{"formula": "Ag2HgSiTe4", "sg": "I-42m", "xc": "r2SCAN", "remark": "doubtful: the gap is so narrow that the bands may be inverted", "effective mass of electrons [m0]": 0.04}
{"formula": "Pt₃Fe₅", "sg": "P4mm, tetragonal", "case": "external pressure of 12 GPa", "xc": "r2SCAN", "DOS within ~0.2 eV of EF [states/eV per atom]": 0.474, "spin polarisation near the Fermi level [%]": -40.89, "largest local magnetic moment (spin contribution) [μB]": 3.186}
{"formula": "BaPbTi₂O₆", "sg": "P4/mmm, tetragonal", "xc": "PBE", "calculated energy band gap [eV]": 1.82}
{"formula": "simple cubic Sb", "case": "external pressure of 4.5 GPa", "xc": "rSCAN", "volume [Å^3/atom]": 27.6, "measured": "Sb (Pm-3m) at ambient pressure: volume 31.55 Å³/atom (diffraction)"}